First-principles data

| crystal | symmetry | system | functional | result | observed |
|---|---|---|---|---|---|
| tetragonal Ti2ZrNi | No. 123 | - | HSE06 | lowest optical phonon at the zone centre (negative if imaginary) 118.0 cm⁻¹ | - |
| LiBaAs | P-6m2 | - | WC | calculated band gap 0.49 eV | - |
| monoclinic Rb2ZrClI3Br2 | No. 8 | - | HSE06 | volume 40.9 Å³ per atom | - |
| tetragonal KZn2AlS4 | No. 121 | - | optB88-vdW | calculated smallest direct gap 1.697 eV | - |
| monoclinic Ca2SnF8 | No. 12 | using the Sr2SnF8 cell parameters | HSE06 | mean distance to the nearest neighbour 2.078 Å; mean distance from the Ca site to its 8 nearest neighbours 2.538 Å | - |
| gurimite (Ba3V2O8) | - | ε_biax = -0.5% in the (0001) plane | PET-OMat-S (machine-learned potential) | energy relative to the unstrained cell 0.285 meV/atom; mean in-plane stress, positive in tension -0.553 GPa | - |
| TiPt2S3Se3 | P3m1 | - | optB86b-vdW | energy of formation -0.69 eV per atom | - |
| tetragonal HfSc3Ta4Ga4 | No. 107 | - | SevenNet-0 (machine-learned potential) | volume 19.3 Å³ per atom | - |
| orthorhombic Ba2Cu3O5 | No. 65 | - | SevenNet-0 (machine-learned potential) | elastic Debye temperature 353.9 K | - |
| 2H-Si | - | strained +4.5% in shear between [1-100] and [0001] | SCC-DFTB (tight binding) | calculated band gap 1.11 eV | unstrained Si (4-layer polytype, P63/mmc): band gap = 1.2 eV (optical transmission) |
| orthorhombic TaNbN2 | No. 51 | - | PBEsol | resistivity at 300 K 19.0 μΩ cm | - |
| HfZrS4 | P2/m | - | r2SCAN+D3(BJ) | lattice constant a 5.851 Å; lattice constant b 3.645 Å; lattice constant c 6.313 Å; density 4.908 g/cm³; mean distance to the nearest neighbour 2.539 Å; β of the conventional cell 90.01 ° | - |